Calculated properties

With r2SCAN+rVV10, we obtain for C20H32MnN6O12 in P-1, #2 a volume of 8.9 Å³/atom.
Calculations on Al3Mo2Nb4C3 in C2/c, #15 with r²SCAN yield a volume of 14.1 Å³/atom.
Calculations on Sn5BiSe7 in Cmcm, #63 with r2SCAN+rVV10 yield a volume of 26.9 Å³/atom.
With r2SCAN+rVV10, we obtain for TlK3Te4 in Immm, #71 a volume of 41.8 Å³/atom.
Calculations on ZrLa3K3O8 in R-3m, #166 with r²SCAN yield a volume of 18.7 Å³/atom.
With r2SCAN+rVV10, we obtain for Al2NiSe4 in R-3m, #166 a volume of 22.5 Å³/atom.
Calculations on Y12ScC7 in R-3 with r²SCAN yield a volume of 21.7 Å³/atom.
With r²SCAN, we obtain for La4Ti2O4Se5 in Cmc21 a volume of 20.7 Å³/atom.
Calculations on Pd5RuY6 in Cmmm, #65 with r²SCAN yield a volume of 21.1 Å³/atom.
With r²SCAN, we obtain for Al12Mn7 in P-1, #2 a volume of 14.5 Å³/atom.
Calculations on YTaCo in P4/nmm with r²SCAN yield a volume of 19.8 Å³/atom.
With r²SCAN, we obtain for Hg11K3 in Immm, #71 a volume of 29.5 Å³/atom. In experiments on Hg11K3 (Immm), the volume is 27.21 Å³/atom (diffraction).